Calculated properties

HSE06 gives PtSnSe (P2₁3, no. 198) a calculated least direct gap of 1.12 eV.
HSE06 gives Pt₂SeI₂ (I4₁/amd, no. 141) a calculated least direct gap of 2.12 eV and a calculated band gap with spin-orbit coupling of 1.85 eV.
HSE06 predicts that Pb₂Y₃SbTe₈ (C2/m, no. 12) has a calculated least direct gap of 2.00 eV and a calculated band gap with spin-orbit coupling of 1.33 eV.
HSE06 predicts that TlNbSe₃ (P2₁2₁2₁, no. 19) has a calculated least direct gap of 0.66 eV.
HSE06 predicts that wurtzite MgS (P6₃mc, no. 186) has a calculated least direct gap of 4.53 eV.
HSE06 predicts that CaZn₂Ti₂Ta₂O₁₂ (R3̄, no. 148) has a calculated least direct gap of 5.36 eV, a calculated band gap with spin-orbit coupling of 5.31 eV, a density of 6.11 g/cm³ and an energy above competing phases of 28 meV/atom.
HSE06 predicts that Mg₂AlSbN₄ (Pmn2₁, no. 31) has a calculated least direct gap of 3.10 eV and a calculated band gap with spin-orbit coupling of 3.09 eV.
HSE06 predicts that KSbS₂ (C2/c, no. 15) has a calculated least direct gap of 2.25 eV. Experimentally, it has a band gap of 1.67 eV (polycrystal, 300 K, database entry flagged as not calculated).